Computed values

hexagonal zinc silicon nitride (ZnSiN2) (space group #187) (6 GPa) was studied in PBE+rVV10L, where its calculated E_gap equals 0.00 eV.

Within HSE06@PBE, trigonal zinc sulphide (ZnS) (space group #156) is found to have a calculated E_gap of 3.17 eV. Measurements on ZnS (phase not stated) find a band gap of 3.8 eV (n-type).

rhombohedral MoSeTe (space group #160) ((0001) plane strained biaxially by +2.4%) was studied in DFT (LDA), where its calculated E_gap equals 0.47 eV.

tetragonal lanthanum yttrium aluminum oxide LaYAl2O6 (space group #121) (-3% biaxial strain in (001), no Poisson relaxation) was studied in DFT-PBEsol, where its calculated E_gap equals 3.36 eV.

monoclinic barium bismuth tantalum oxide Ba2BiTaO6 (space group #12) was studied in HSE06@PBE, where its calculated E_gap equals 3.70 eV. When Ba2BiTaO6 (R-3) is measured, the band gap is 3.2 eV (film, 40 nm, optical absorption).

Within TPSS, CoPdNi2 (space group Pmm2) (+2.4% biaxial strain in the (010) plane) is found to have a calculated E_gap of 0.00 eV.

Sn3Ge3N8 (space group R3) (+1.6% biaxial strain in the (0001) plane) was studied in HSE06@PBE, where its calculated E_gap equals 0.99 eV.

Al2PSb (space group R3m) was studied in HSE06@PBE, where its calculated E_gap equals 1.00 eV.

Within HSE06@PBE, tetragonal strontium zinc nitride Sr2ZnN2 (space group #139) ((001) plane strained biaxially by +1%) is found to have a calculated E_gap of 1.78 eV.

Within PW91, orthorhombic zirconium titanium oxide ZrTi3O8 (space group #21) ((010) plane strained biaxially by +2.4%) is found to have a calculated E_gap of 2.02 eV.

Within LDA (VWN), LaMnCo (space group Imma) (-3% biaxial strain in the (001) plane) is found to have a calculated E_gap of 0.00 eV.

Within PBE0, SnGe3Se4 (space group Cm) (remark: doubtful: the step to a band edge, which was taken from another method's bands, may not hold here) is found to have a calculated E_gap of 0.72 eV.

Mg4GeSnO8 (space group P2/m) was studied in DFT-PBEsol, where its calculated E_gap equals 3.09 eV.

Within HSE06@PBE, wurtzite zinc(II) selenide (space group #186) is found to have a calculated E_gap of 2.34 eV. In experiments on it, the band gap is 2.8 eV (wurtzite, 0 K, direct).

stannite HgCu2GeS4 ((001) plane strained biaxially by +1%) was studied in DFT (LDA), where its calculated E_gap equals 0.00 eV. Measurements on unstrained HgCu2GeS4 (high-temperature orthorhombic, Pmn21) find a band gap of 1.6 eV.

K2WO4 (space group C2/m) (-0.8% biaxial strain in the (001) plane) was studied in DFT-PBEsol, where its calculated E_gap equals 4.59 eV.